Calculated properties

r2SCAN meta-GGA predicts that monoclinic Sn5C3Si2 in Cm has a mean distance d_avg of the 4 nearest atoms from the C site of 2.128 angstrom.
WC gives rhombohedral ordered AgSn0.5Ge0.5Cl3 in R3 a volume per atom of 24.9 Å3/atom.
rev-vdW-DF2 predicts that cubic intermetallic Sc2AgSn in Fm-3m (remark: without LO-TO splitting) has a top zone-centre optical mode of 210 cm-1.
GGA-PBEsol predicts that W3TiRh2 in Fmm2 has a mean density of states in a window of roughly ±0.2 eV centred on EF of 0.901 states/eV per atom, a directionally averaged bare plasma frequency of 3.175 eV and a direction-averaged ρλ of 13.06 10⁻¹⁶ Ω m².
HSE06 hybrid DFT gives orthorhombic rubidium bisulfide in Cmcm (+1% biaxial strain in the (001) plane) a calculated direct gap Eg,dir of 4.190 eV.
HISS+SOC gives orthorhombic InAl2NP2 in Imm2 a calculated band-gap energy of 2.21 eV.
GGA-PBEsol predicts that tetragonal gadolinium bismuth oxide (Gd2BiO2) in I4/mmm (-0.5% uniaxial strain along [001]) has a lattice constant a of 3.874 angstrom, a c-axis length of 13.42 angstrom, a crystal density of 9.157 g/cm^3, a mean nearest-neighbour distance of 2.500 angstrom, a shortest Gd–X distance (X in the first shell) of 2.242 angstrom and a distance from Gd to its farthest first-shell neighbor of 2.242 angstrom. Experimentally, unstrained Gd2BiO2 (I4/mmm) has a = 3.918 Å (powder).
B3LYP predicts that tetragonal KSbTe2 in P4mm has a calculated band-gap energy of 1.00 eV.
HSE06 hybrid DFT predicts that BaGaSiF in P4/nmm (on the lattice of BaAlSiF) has a calculated band-gap energy of 0.00 eV.
GGA-PBEsol predicts that rhombohedral Sr2AsI in R-3m has a static k value of 12.0.
PET-MAD-S 1.6 (machine-learned potential) gives rhombohedral ordered Cd0.8Hg0.2Te in R3m (remark: without LO-TO splitting) a top zone-centre optical mode of 157 cm-1.
HSE06 hybrid DFT gives Be2Ge2PBi2As in P1 a calculated band-gap energy of 0.51 eV.
HSE06 hybrid DFT predicts that VB3 in R-3m has a bulk elastic modulus of 255 GPa.
PBE0 gives CsI2 in C2/m a calculated direct gap Eg,dir of 3.315 eV.
GGA-PBEsol gives monoclinic intermetallic CdZn4Al2 in C2/m a mean distance d_avg of the 20 nearest atoms from the Cd site of 3.262 angstrom.
HSE06+D3(BJ) predicts that trigonal TlSiS3 in P-31m (+1.5% biaxial strain in the (0001) plane) has a calculated band-gap energy of 0.85 eV.
GGA-PBEsol predicts that NiZrO3 in R-3 (+1.5% biaxial strain in the (10-10) plane, other dimensions held) has a magnetic moment per atom of 0.40 μB per atom.
r2SCAN meta-GGA predicts that rhombohedral In5NP2As2 in R3m (-2.4% biaxial strain in the (0001) plane) has a minimum optical phonon frequency ω_min at the Γ point (imaginary modes negative) of 31.92 cm-1.
GGA-PBEsol gives monoclinic ordered Al0.5Ga1.5SSe2 in Cm an electron band mass of 0.22 mₑ.
GGA-PBEsol predicts that SrNiPtZn2 in Cmcm has a minimum optical phonon frequency ω_min at the Γ point (imaginary modes negative) of 48.90 cm-1.
HSE06+D3 gives fluorite-type SrCl2 in Fm-3m (-0.8% uniaxial strain along [110]) a minimum optical phonon frequency ω_min at the Γ point (imaginary modes negative) of 136.0 cm-1.
HSE06 hybrid DFT predicts that HgZn8 in I4/mmm has a volume per atom of 16.1 Å3/atom.
r2SCAN meta-GGA predicts that orthorhombic Co2PtNiAlSi in I2_12_12_1 (-1.5% biaxial strain in the (100) plane) (remark: without LO-TO splitting) has a top zone-centre optical mode of 443 cm-1.
SevenNet-0 (machine-learned potential) gives K2PbHfTe4 in P2/m a GH of 9.79 GPa, a Hill-averaged Young's modulus of 25.66 GPa, a Poisson's ratio (Voigt–Reuss–Hill average) of 0.311, a longitudinal sound velocity vl (polycrystalline) of 2.529 km/s, a transverse sound velocity vt of the polycrystalline aggregate of 1.324 km/s and a Debye temperature ΘD from the average sound velocity of 133.2 K.
PBEsol+U predicts that orthorhombic magnesium cadmium oxide (Mg2CdO3) in Immm has a mean electronic dielectric constant ε∞ of 4.179 and an orientationally averaged refractive index in the long-wavelength limit of 2.044.
GGA-PBEsol gives BaSrMg in F-43m a mean density of states in a window of roughly ±0.2 eV centred on EF of 1.609 states/eV per atom, a mean carrier speed at the Fermi energy of 2.613 10⁵ m/s, a GH of 3.53 GPa, a Hill-averaged Young's modulus of 9.71 GPa, a C11 of 20.24 GPa and a C12 of 9.07 GPa.
PBEsol on HSE06 bands + spin-orbit coupling gives herzenbergite (stannous sulfide) (+3% biaxial strain in the (100) plane) (remark: doubtful) a hole mobility μh at 300 K (averaged over directions) of 24.06 cm² V⁻¹ s⁻¹. Experiment gives unstrained SnS (orthorhombic, distorted NaCl, Pnma) a hole mobility of 90 cm²/(V s) (300 K).
B1WC predicts that hexagonal potassium thallium oxide (KTlO2) in P6_3/mmc (on the lattice of KInO2) has a calculated band-gap energy of 2.41 eV.
HSE06 hybrid DFT gives cubic trigermanium tetranitride in I-43d a calculated band-gap energy of 3.44 eV.
r2SCAN meta-GGA predicts that tetragonal intermetallic BaCa4Cd in P4/mmm (+3% biaxial strain in the (001) plane) has a calculated band-gap energy of 0.00 eV.
rev-vdW-DF2 gives orthorhombic W3SnSe4Te4 in Pmm2 a mean density of states in a window of roughly ±0.4 eV centred on EF of 0.291 states/eV per atom.
TASK gives Sr2SSe in R3m a calculated band-gap energy of 3.92 eV.